Simulation summary

We ran PBEsol on HSE06 bands + spin-orbit coupling on InCdPS in R3m, #160 and found that its isotropic average of the electron mobility at room temperature is 1203 cm2/V·s, its μe,ab (300 K) is 1217 cm2/V·s, its electron mobility μe in the c direction at room temperature is 1174 cm2/V·s, its directionally averaged hole mobility at room temperature is 98.88 cm2/V·s, its μh (⊥ c, 300 K) is 134.1 cm2/V·s and its μh along c at room temperature is 28.41 cm2/V·s.
We ran PBEsol on HSE06 bands + spin-orbit coupling on chalcopyrite zinc germanium phosphide and found that its isotropic average of the electron mobility at room temperature is 387.2 cm2/V·s, its μe,ab (300 K) is 334.8 cm2/V·s, its electron mobility μe in the c direction at room temperature is 492.2 cm2/V·s, its directionally averaged hole mobility at room temperature is 444.4 cm2/V·s, its μh (⊥ c, 300 K) is 415.1 cm2/V·s and its μh along c at room temperature is 502.9 cm2/V·s. In experiments on ZnGeP2 (I-42d), the hole mobility is 20 cm²/(V s) (1e+13 carriers per cm³, p-type), the hole mobility is 20 cm²/(V s) (1e+11 carriers per cm³, 298 K) and the hole mobility is 20 cm²/(V s) (chalcopyrite).
When GaAs (gallium arsenide) (-1% biaxial strain in the (110) plane) is calculated with PBEsol on HSE06 bands + spin-orbit coupling, the isotropic average of the electron mobility at room temperature is 8866 cm2/V·s, the average electron mobility μe parallel to the strain plane at room temperature is 8870 cm2/V·s, the μe at room temperature (⊥ strained plane) is 8857 cm2/V·s, the directionally averaged hole mobility at room temperature is 606.3 cm2/V·s, the hole mobility at room temperature averaged over directions in the strained plane is 766.1 cm2/V·s and the 300 K hole mobility in the direction normal to the strained plane is 286.5 cm2/V·s. As measured, unstrained GaAs (F-43m) has a hole mobility of 400 cm²/(V s) (300 K, handbook's upper value for pure samples). As measured, unstrained GaAs (ZnS type, F-43m) has an electron mobility of 8500 cm²/(V s).
When MgZnO2 in P4/nmm is calculated with PBEsol on HSE06 bands + spin-orbit coupling, the isotropic average of the electron mobility at room temperature is 263.4 cm2/V·s, the μe,ab (300 K) is 268.0 cm2/V·s, the electron mobility μe in the c direction at room temperature is 254.4 cm2/V·s, the average electron mobility μe parallel to the strain plane at room temperature is 268.0 cm2/V·s and the μe at room temperature (⊥ strained plane) is 254.4 cm2/V·s.
When Al3GaN4 in R-3m, #166 (-1% biaxial strain in the (0001) plane) is calculated with PBEsol on HSE06 bands + spin-orbit coupling, the isotropic average of the electron mobility at room temperature is 469.1 cm2/V·s, the average electron mobility μe parallel to the strain plane at room temperature is 460.7 cm2/V·s and the μe at room temperature (⊥ strained plane) is 486.1 cm2/V·s. In experiments on Al0.75Ga0.25N (alloy, P63mc), the electron mobility is 21.1 cm²/(V s) (film, 9.5e+18 carriers per cm³, n-type, Si-doped).
We ran PBEsol on HSE06 bands + spin-orbit coupling on Ga3NP2 in I-4m2 and found that its isotropic average of the electron mobility at room temperature is 1817 cm2/V·s, its μe,ab (300 K) is 1658 cm2/V·s, its electron mobility μe in the c direction at room temperature is 2136 cm2/V·s, its electron mobility parallel to the applied stress at room temperature is 2136 cm2/V·s, its mean electron mobility transverse to the applied stress at room temperature is 1658 cm2/V·s and its directionally averaged hole mobility at room temperature is 200.3 cm2/V·s.
We ran PBEsol on HSE06 bands + spin-orbit coupling on AlInSc2N4 in Pm, #6 (+0.5% biaxial strain in the (010) plane) and found that its isotropic average of the electron mobility at room temperature is 405.4 cm2/V·s, its average electron mobility μe parallel to the strain plane at room temperature is 352.9 cm2/V·s, its μe at room temperature (⊥ strained plane) is 510.4 cm2/V·s, its directionally averaged hole mobility at room temperature is 13.51 cm2/V·s, its hole mobility at room temperature averaged over directions in the strained plane is 18.62 cm2/V·s and its 300 K hole mobility in the direction normal to the strained plane is 3.299 cm2/V·s.
We ran PBEsol on HSE06 bands + spin-orbit coupling on AuLiH2 in R-3m, #166 (+1.5% uniaxial strain along [0001]) and found that its isotropic average of the electron mobility at room temperature is 1412 cm2/V·s, its electron mobility parallel to the applied stress at room temperature is 341.8 cm2/V·s and its mean electron mobility transverse to the applied stress at room temperature is 1948 cm2/V·s.
When 4H-silicon carbide (-1.5% biaxial strain in the (10-10) plane) is calculated with PBEsol on HSE06 bands + spin-orbit coupling, the isotropic average of the electron mobility at room temperature is 1008 cm2/V·s, the average electron mobility μe parallel to the strain plane at room temperature is 859.8 cm2/V·s, the μe at room temperature (⊥ strained plane) is 1305 cm2/V·s, the directionally averaged hole mobility at room temperature is 261.4 cm2/V·s, the hole mobility at room temperature averaged over directions in the strained plane is 351.1 cm2/V·s and the 300 K hole mobility in the direction normal to the strained plane is 82.02 cm2/V·s. In the lab, SiC (4H, P63mc) shows a hole mobility of 115 cm²/(V s) (298 K, undoped). In the lab, unstrained SiC (4H, P63mc) shows an electron mobility of 1000 cm²/(V s) (bulk mobility).
We ran PBEsol on HSE06 bands + spin-orbit coupling on InScYN3 in P3m1, #156 (-3% biaxial strain in the (0001) plane) and found that its isotropic average of the electron mobility at room temperature is 243.2 cm2/V·s, its average electron mobility μe parallel to the strain plane at room temperature is 259.0 cm2/V·s, its μe at room temperature (⊥ strained plane) is 211.4 cm2/V·s, its directionally averaged hole mobility at room temperature is 200.9 cm2/V·s, its hole mobility at room temperature averaged over directions in the strained plane is 253.4 cm2/V·s and its 300 K hole mobility in the direction normal to the strained plane is 95.92 cm2/V·s.
When SrMg2PAs in P3m1 is calculated with PBEsol on HSE06 bands + spin-orbit coupling, the isotropic average of the electron mobility at room temperature is 81.82 cm2/V·s, the μe,ab (300 K) is 108.8 cm2/V·s, the electron mobility μe in the c direction at room temperature is 27.81 cm2/V·s, the directionally averaged hole mobility at room temperature is 65.46 cm2/V·s, the μh (⊥ c, 300 K) is 77.33 cm2/V·s and the μh along c at room temperature is 41.71 cm2/V·s.
When KGeP in P6_3mc, #186 is calculated with PBEsol on HSE06 bands + spin-orbit coupling, the isotropic average of the electron mobility at room temperature is 172.1 cm2/V·s, the μe,ab (300 K) is 217.1 cm2/V·s, the electron mobility μe in the c direction at room temperature is 81.94 cm2/V·s, the directionally averaged hole mobility at room temperature is 81.97 cm2/V·s, the μh (⊥ c, 300 K) is 23.73 cm2/V·s and the μh along c at room temperature is 198.4 cm2/V·s.
When Ga2SSe2 in Imm2 (+2% biaxial strain in the (001) plane) is calculated with PBEsol on HSE06 bands + spin-orbit coupling, the isotropic average of the electron mobility at room temperature is 337.3 cm2/V·s, the average electron mobility μe parallel to the strain plane at room temperature is 339.1 cm2/V·s, the μe at room temperature (⊥ strained plane) is 333.7 cm2/V·s, the directionally averaged hole mobility at room temperature is 12.01 cm2/V·s, the hole mobility at room temperature averaged over directions in the strained plane is 13.14 cm2/V·s and the 300 K hole mobility in the direction normal to the strained plane is 9.743 cm2/V·s.
When GaBP2 in P-4m2 (at 8 GPa) is calculated with PBEsol on HSE06 bands + spin-orbit coupling (remark: doubtful), the isotropic average of the electron mobility at room temperature is 1755 cm2/V·s, the μe,ab (300 K) is 1315 cm2/V·s, the directionally averaged hole mobility at room temperature is 1001 cm2/V·s and the μh along c at room temperature is 1143 cm2/V·s.
When Al3InAs4 in I-42m, #121 is calculated with PBEsol on HSE06 bands + spin-orbit coupling, the isotropic average of the electron mobility at room temperature is 408.3 cm2/V·s, the μe,ab (300 K) is 444.3 cm2/V·s, the electron mobility μe in the c direction at room temperature is 336.4 cm2/V·s, the directionally averaged hole mobility at room temperature is 201.1 cm2/V·s, the μh (⊥ c, 300 K) is 215.7 cm2/V·s and the μh along c at room temperature is 171.9 cm2/V·s.
When IrHfLiSi in F-43m, #216 is calculated with PBEsol on HSE06 bands + spin-orbit coupling, the isotropic average of the electron mobility at room temperature is 136.5 cm2/V·s and the directionally averaged hole mobility at room temperature is 56.37 cm2/V·s.
We ran PBEsol on HSE06 bands + spin-orbit coupling on ZnSnTe2 in R3m, #160 and found that its isotropic average of the electron mobility at room temperature is 181.8 cm2/V·s, its μe,ab (300 K) is 195.9 cm2/V·s, its electron mobility μe in the c direction at room temperature is 153.5 cm2/V·s, its directionally averaged hole mobility at room temperature is 601.1 cm2/V·s, its μh (⊥ c, 300 K) is 412.6 cm2/V·s and its μh along c at room temperature is 978.2 cm2/V·s.
When B3As2Sb in I-4m2, #119 (+2% biaxial strain in the (001) plane) is calculated with PBEsol on HSE06 bands + spin-orbit coupling, the isotropic average of the electron mobility at room temperature is 1473 cm2/V·s, the average electron mobility μe parallel to the strain plane at room temperature is 2076 cm2/V·s, the μe at room temperature (⊥ strained plane) is 265.5 cm2/V·s, the directionally averaged hole mobility at room temperature is 3940 cm2/V·s, the hole mobility at room temperature averaged over directions in the strained plane is 3834 cm2/V·s and the 300 K hole mobility in the direction normal to the strained plane is 4152 cm2/V·s.
When SnS (tin monosulfide) in Cmc2_1, #36 (at 1 GPa) is calculated with PBEsol on HSE06 bands + spin-orbit coupling, the isotropic average of the electron mobility at room temperature is 176.6 cm2/V·s and the directionally averaged hole mobility at room temperature is 212.2 cm2/V·s. Measurements on SnS (Pnma) find an electron mobility of 8.3 cm²/(V s) (polycrystal, n-type, grain-boundary scattering present) and a hole mobility of 90 cm²/(V s) (single crystal, 1e+18 carriers per cm³, 300 K, p-type).
We ran PBEsol on HSE06 bands + spin-orbit coupling on 1T-hafnium disulfide (at 6 GPa) and found that its isotropic average of the electron mobility at room temperature is 45.24 cm2/V·s, its μe,ab (300 K) is 57.57 cm2/V·s, its directionally averaged hole mobility at room temperature is 78.73 cm2/V·s, its μh (⊥ c, 300 K) is 42.72 cm2/V·s and its μh along c at room temperature is 150.7 cm2/V·s.
We ran PBEsol on HSE06 bands + spin-orbit coupling on ZnMgS2 in P-4m2, #115 and found that its isotropic average of the electron mobility at room temperature is 305.2 cm2/V·s, its μe,ab (300 K) is 307.7 cm2/V·s, its electron mobility μe in the c direction at room temperature is 300.4 cm2/V·s, its directionally averaged hole mobility at room temperature is 19.11 cm2/V·s, its μh (⊥ c, 300 K) is 19.48 cm2/V·s and its μh along c at room temperature is 18.35 cm2/V·s.
We ran PBEsol on HSE06 bands + spin-orbit coupling on Sb2S2Te in R-3m, #166 (-1.5% biaxial strain in the (0001) plane) and found that its isotropic average of the electron mobility at room temperature is 130.3 cm2/V·s, its average electron mobility μe parallel to the strain plane at room temperature is 179.8 cm2/V·s, its μe at room temperature (⊥ strained plane) is 31.40 cm2/V·s, its directionally averaged hole mobility at room temperature is 18.70 cm2/V·s, its hole mobility at room temperature averaged over directions in the strained plane is 19.76 cm2/V·s and its 300 K hole mobility in the direction normal to the strained plane is 16.57 cm2/V·s.
When Li2CaBaP2 in P-3m1, #164 is calculated with PBEsol on HSE06 bands + spin-orbit coupling, the isotropic average of the electron mobility at room temperature is 42.54 cm2/V·s, the μe,ab (300 K) is 54.67 cm2/V·s, the electron mobility μe in the c direction at room temperature is 18.27 cm2/V·s, the directionally averaged hole mobility at room temperature is 102.9 cm2/V·s, the μh (⊥ c, 300 K) is 70.89 cm2/V·s and the μh along c at room temperature is 166.8 cm2/V·s.
When InSc2N3 in I4/mmm, #139 (+1.5% biaxial strain in the (001) plane) is calculated with PBEsol on HSE06 bands + spin-orbit coupling (remark: doubtful), the isotropic average of the electron mobility at room temperature is 210.8 cm2/V·s, the average electron mobility μe parallel to the strain plane at room temperature is 315.8 cm2/V·s, the μe at room temperature (⊥ strained plane) is 0.962 cm2/V·s, the directionally averaged hole mobility at room temperature is 123.8 cm2/V·s, the hole mobility at room temperature averaged over directions in the strained plane is 174.7 cm2/V·s and the 300 K hole mobility in the direction normal to the strained plane is 21.95 cm2/V·s.